compound; space group; case; theory; remark; result; experiment
NaCuSe (100) surface; P4/nmm, no. 129; thickness t = 8.1 Å; PBE+D4; -; electron affinity (EA) 3.20 eV; -
MoPtS3Se; Pm, no. 6; 2D slab, 3L; rVV10; doubtful; electron affinity (EA) 5.53 eV; -
EuGe2 (europium digermanide); P6/mmm, no. 191; (11-20) facet, thickness t = 11.0 Å; PBE; doubtful; "average DOS within approximately ±0.2 eV of the Fermi level 1.057 states/eV per atom; spin polarization near EF 55.24 %"; -
Na4H3F (110) surface; P4/mmm, no. 123; thickness t = 9.6 Å; HSE06@PBE; -; electron affinity (EA) 0.78 eV; -
1T-hafnium disulfide; P-3m1, no. 164; 2D slab, 3L; HSE06@PBE; -; E_vac − E_VBM 6.86 eV; -
Mo2N (dimolybdenum nitride); R-3m, no. 166; -; PET-OMat-S (machine-learned potential); -; formation enthalpy -0.29 eV/atom; Mo2N (phase not stated): formation enthalpy = -19.5 kcal/mol (298 K)
TaV3Zr4C4N4; P3m1; -; r2SCAN; -; magnetization M 0.26 Bohr magnetons per atom; -
MgAl2; I4_1/amd, no. 141; +1.5% biaxial strain in the (001) plane; PBEsol; -; average DOS within approximately ±0.4 eV of the Fermi level 0.410 states/eV per atom; -
Pt3PdSi4; P2_1/m, no. 11; -; SevenNet-0 (machine-learned potential); -; "arithmetic mean of the Voigt and Reuss shear moduli 28.25 GPa; Hill-averaged Young's modulus 79.90 GPa; Hill-averaged Poisson ratio 0.414; speed of sound (longitudinal, polycrystalline) 4.205 km/s; transverse acoustic velocity vT in polycrystalline form 1.611 km/s; Debye temperature from elastic constants 219.0 K"; -
Cd6S3TeSe2; P31m, no. 157; -; PBEsol; -; conduction-band effective mass 0.06 m₀; -
Ru2Al3; I4/mmm, no. 139; -; r2SCAN; -; average DOS within approximately ±0.4 eV of the Fermi level 0.276 states/eV per atom; -
ordered Hf0.5Ti0.5Te5; Amm2, no. 38; 2D slab, 1 monolayer; PBE+D3(BJ); doubtful; average DOS within approximately ±0.2 eV of the Fermi level 0.084 states/eV per atom; -
ordered Ta0.5Nb0.5 (110) surface; Pm-3m, no. 221; thickness t = 9.3 Å; WC; -; average DOS within approximately ±0.2 eV of the Fermi level 1.249 states/eV per atom; -
HfTaCN; R3m, no. 160; -; rev-vdW-DF2; -; "average DOS within approximately ±0.2 eV of the Fermi level 0.288 states/eV per atom; average Fermi velocity 7.885 10⁵ m/s"; -
α-lithium aluminate (11-20) surface; -; thickness t = 5.7 Å; PBE+D3(BJ); -; E_vac − E_VBM 5.99 eV; -
Co3Pd (100) surface; Imm2, no. 44; thickness t = 6.4 Å; r2SCAN; -; magnetization M 1.53 Bohr magnetons per atom; -
ordered Mg0.5Zn0.5O (11-20) surface; P-6m2, no. 187; thickness t = 5.3 Å; LDA; -; E_surf 1.53 J/m2; -
ordered MoTe0.5S1.5; Cm, no. 8; -; LDA; doubtful; conduction-band effective mass 0.56 m₀; -
Pd2Pt4Ge3; Amm2, no. 38; -; PET-OMat-S (machine-learned potential); -; frequency of the lowest Γ-point optical mode (negative values denote imaginary frequencies) 34.67 cm^-1; -
WSeTe; P6_3mc, no. 186; 2D slab, 2L; r²SCAN+rVV10; doubtful; electron affinity (EA) 3.23 eV; -
CoAuSi2; Pmn21; (100) surface, 7.0 Å film; PBE; -; E_surf 1.30 J/m2; -
orthorhombic germanium monosulfide; -; 2D slab, 1 monolayer; rev-vdW-DF2; -; E_vac − E_VBM 5.11 eV; GeS (orthorhombic (GeS-type, Pnma)): ionisation energy = 5.7 eV (photoemission)
CuPt-ordered InAs0.5Sb0.5 (11-20) surface; -; thickness t = 6.7 Å; r²SCAN+D3(BJ); -; E_vac − E_VBM 4.96 eV; -
TiNbCo4; F-43m, no. 216; -; PBEsol; -; a-axis lattice constant 6.599 Å; -
1T-platinum ditelluride; -; neutral Pt interstitial (Pt(i)), supercell of 27 atoms; PBEsol; -; maximum displacement of a host atom from its unrelaxed position 0.190 Å; -
wolframite nickel tungstate; -; neutral vacant Ni site (VNi), supercell of 24 atoms; PBEsol; not the ground state; "net μ_spin per cell 4 μB; maximum spin magnetic moment on a single atom 1.175 μB"; -
ZnCr2Se4; Fd-3m; neutral Se vacancy, 28-atom cell; LDA; doubtful: the moment doesn't fit the electron count, so bands are partly filled on this k-mesh; "net μ_spin per cell 25.87 μB; maximum spin magnetic moment on a single atom 3.685 μB"; -
BaHfAl4; R3m, no. 160; neutral Ba interstitial (Ba(i)), (111)-oriented, in-plane biaxial strain of +1%, supercell size 24 atoms; PBE; -; average DOS within approximately ±0.4 eV of the Fermi level 0.553 states/eV per atom; -
AgIn; -; (100) surface slab, approximately 7 Å thick, indexed in the unit cell of the ordered structure; LDA; -; calculated electronic band gap 0.00 eV; -
CoAgCu2; P3m1; -; PBEsol; -; magnetization M 0.41 Bohr magnetons per atom; -
Ga2InN3; P3m1; Hg substituting for In, 1 in 4; PBEsol; -; "a-axis lattice constant 3.273 Å; length of lattice vector c 8.236 Å; mean dopant-site bond length (CN = 4) 2.211 Å; relative change in volume per atom 0.257 %"; -
hexagonal titanium diboride; -; neutral vacant Ti site (VTi), supercell of 24 atoms, under titanium-rich conditions; TPSS; doubtful: it includes the strain energy of another functional's geometry; ΔEf 5.82 eV; -